[GGA-PBEsol] CdSnO3 (C2/m, #12), ε_biax = -1.6% in the (100) plane: mean atomic volume = 13.5 Å^3/atom
[rev-vdW-DF2] SiWO5 (Pm, #6), ε_biax = +1.5% in the (001) plane: mean atomic volume = 13.4 Å^3/atom
[GGA-PBEsol] inverse perovskite Ba3PbO: mean atomic volume = 32.4 Å^3/atom [measured: volume = 32.54 Å³/atom (diffraction)]
[r²SCAN] Rb3BiCl6 (Fm-3m, #225): mean atomic volume = 38.1 Å^3/atom